r2SCAN predicts that the (010) surface plane of In3Pd2Co4Zr2Li [Immm] has an E_surf of 1.4 J/m2.
the RPA on the volume (on r2SCAN's orbitals) predicts that lithium perrhenate [P63mc] has an equilibrium volume V0 within the random phase approximation (RPA) of 25.22 A^3/atom. When LiReO4 (P-1) is measured, the volume is 14.47 Å³/atom (diffraction).
r2SCAN predicts that CoYGe [Pnma] (element: Co) has a principal component of the electric field gradient at the cobalt nucleus of -5.13 10²¹ V/m², a field-gradient asymmetry (Vxx − Vyy)/Vzz at the Co nucleus of 0.68, a cobalt-59 NQCC of 52.08 MHz and a highest ⁵⁹Co NQR frequency of 10.62 MHz.
r2SCAN gives Mn3Fe3Ge2B [P-62m] a K0 of 155 GPa.